Calculated properties

trigonal Y3IrPd2Al3 (P31m), Y_Al^0, 27-atom cell
functional: DFT-r2SCAN
DOS within ~0.4 eV of EF: 0.652 states/eV per atom

ZnIn2TiO6 (R3), neutral O vacancy (3-fold site), 40-atom cell
functional: DFT-HSE06
computed maximum gap around the Fermi energy: 2.606 eV
computed gap between the highest occupied and lowest unoccupied levels: 2.606 eV

tetragonal MgLa5Sc2 (I4mm), Sc_Mg^0, 32-atom cell
functional: DFT-HSE06
DOS within ~0.4 eV of EF: 0.963 states/eV per atom

orthorhombic Ga5Al2As7 (Imm2), Zn_Ga (site 3 of 3), 1 in 10
functional: r²SCAN+rVV10
substitutional energy: 0.9 eV

CsRbTlSb (Imm2), (100) surface, 9.2 Å film
functional: DFT-PBEsol
ionisation energy: 2.3 eV

tetragonal ordered Sr0.5Ca0.5CuO2 (I4/mmm)
functional: DFT-PBEsol
DOS within ~0.4 eV of EF: 0.204 states/eV per atom
modulus of rigidity (Hill average): 71.82 GPa
VRH-averaged elastic modulus E: 181.4 GPa
mixing energy relative to SrCuO2 and CaCuO2 in the P4/mmm structure: 16.25 meV/atom
Poisson's ratio (Voigt–Reuss–Hill average): 0.263
longitudinal wave speed cL in a polycrystal: 6.453 km s⁻¹

BaSn2Ge (I-42m)
functional: DFT-r2SCAN
formation energy per atom: -0.4 eV atom⁻¹

rhombohedral perovskite LaNiO3, Sc_Ni, 25% Sc
functional: DFT-r2SCAN
unit-cell parameter a: 5.534 angstrom
length of lattice vector c: 13.27 angstrom
average bond length at the dopant site (6 nearest neighbors): 2.044 angstrom
atomic volume change ΔΩ/Ω0: 4.170 %

triclinic GeSnSiC3 (P1)
functional: PBE0
computed energy gap: 1.3 eV

monoclinic MoRu6 (C2/m)
functional: DFT-r2SCAN
computed energy gap: 0.0 eV

orthorhombic Ba2Ga3Si (Fmmm), Cu_Si, 1 in 4
functional: optB88-vdW
DOS within ~0.4 eV of EF: 0.566 states/eV per atom

Ti2InN, thin (11-20)-oriented layer, about 9 Å thick (on the ordered crystal's own axes), with Tl for the outermost In
functional: DFT-r2SCAN
WF: 3.7 eV

monoclinic Pb3SSeTe (100) surface (C2/m), 19.5 Å film
functional: DFT-r2SCAN
ionisation energy: 4.6 eV

tetragonal Zn4O3S (I-42m), As_S, 1 in 4
functional: MS-B86bl
remark: doubtful
net spin magnetic moment per cell: 0.333 μB
largest single-site spin moment (m_max): 0.097 μB

Mg2AgInSe4 (I-42m)
functional: optB88-vdW
electron band mass: 0.14 m₀

rhombohedral ordered Sn1.5Si0.5S3 (R3)
functional: DFT (LDA)
computed energy gap: 0.7 eV

tetragonal MnFe2Pt (100) surface (I4/mmm), 3.6 Å film
functional: DFT-PBEsol
remark: not the ground state
magnetization M: 2.5 μ_B/atom

rhombohedral dibismuth triselenide, Hf_Bi, 1 in 14
functional: DFT-HSE06
computed maximum gap around the Fermi energy: 1.132 eV
computed gap between the highest occupied and lowest unoccupied levels: 0.000 eV
experiment: undoped Bi2Se3 (quintuple-layer structure, R-3m): band gap = 0.3 eV (ARPES)

monoclinic Sr2ScSbO6 (C2/m), Li_i^0, 30-atom cell, from the pure elements
functional: MACE-MPA-0+D3(BJ) (machine-learned potential)
defect formation energy: 0.7 eV

tetragonal Ti4ZnGa11 (P4mm)
functional: DFT (LDA)
formation energy per atom: -0.4 eV atom⁻¹

Rb2MgHF3, (100) film, about 10 Å thick ({100} on the underlying tetragonal axes), with K for the outermost Rb
functional: DFT-HSE06
EA: 0.7 eV

tetragonal MgLa2InN (P4/mmm)
functional: DFT-r2SCAN
unit-cell parameter a: 5.166 angstrom
length of lattice vector c: 4.504 angstrom

cubic MgCu4In (F-43m), Au_Cu, 1 in 16
functional: DFT-PBEsol
substitutional energy: -0.3 eV

SnPbGeBr6 (P312)
functional: GLLB-SC
computed energy gap: 3.4 eV

monoclinic FeCoPt2 (Cm)
functional: DFT-PBEsol
Poisson's ratio (Voigt–Reuss–Hill average): 0.345
longitudinal wave speed cL in a polycrystal: 4.710 km s⁻¹
polycrystalline shear wave velocity: 2.293 km s⁻¹
Debye temperature from elastic constants: 324.6 K

tetragonal BaIn4Ge2 (P4_2/mnm), As_Ge, 1 in 8
functional: DFT-r2SCAN
remark: doubtful
substitutional energy: -0.4 eV

tetragonal Hf5Se4 (I4/m), V_Hf^0 (12-fold site), 27-atom cell, Hf-rich
functional: DFT-r2SCAN
defect formation energy: 1.3 eV

orthorhombic scandium monosilicide (ScSi) (Pnma), Ga_Si, 1 in 16
functional: DFT-HSE06
DOS within ~0.4 eV of EF: 0.371 states/eV per atom

Y3RhPd2Sn3 (P31m), Ge substituting for Sn, 1 in 9
functional: DFT-HSE06
DOS within ~0.4 eV of EF: 0.259 states/eV per atom

orthorhombic CaNiIn4 (110) surface (Cmcm), 8.5 Å film
functional: DFT-HSE06
WF: 3.7 eV

orthorhombic Ti2NbGe6 (001) surface (C222), 13.5 Å film
functional: vdW-DF2
remark: doubtful: it includes the strain energy of another functional's geometry
E_surf: 1.0 J m⁻²

tetragonal RuRh2 (001) surface (I4/mmm), 22.7 Å film
functional: DFT-HSE06
remark: doubtful: it includes the strain energy of another functional's geometry
E_surf: 2.6 J m⁻²